formula  symmetry  measured  functional  volume [Å³/atom]
Sc₄AlGaN₆  #65  -  PBEsol  11
potassium hexafluorobismuthate (KBiF₆)  #132  KBiF6 (P-4c2): volume = 17.33 Å³/atom (diffraction)  PBEsol  18
Ta₂WNb₃C₃N₃  #157  -  PBEsol  11
SnSi11  C2  -  r2SCAN  21